Calculated properties

Task: estimate the r2SCAN result for FeCo<sub>3</sub>Ni<sub>3</sub> in P6<sub>3</sub>/m.
Answer: ΔH<sub>f</sub> -0.06 eV/atom

Task: estimate the HSE06+D3 result for carbon dioxide in P4<sub>2</sub>/mnm (starting from the P41212 structure) (remark: doubtful: two programs disagree under rVV10).
Answer: volume 15.1 Å^3/atom
In experiments on CO2 (Pa-3), the volume is 14.82 Å³/atom (150 K, diffraction).

Q: What does PBEsol give for In<sub>5</sub>AlP<sub>6</sub> in Pm (in the In<sub>5</sub>AlAs<sub>6</sub> lattice)?
A: The calculated band gap is 0.29 eV.

Task: estimate the rVV10 result for C<sub>10</sub>H<sub>6</sub>O<sub>6</sub> in C2/c (at 6 GPa).
Answer: conduction-band effective mass 2.04 m_e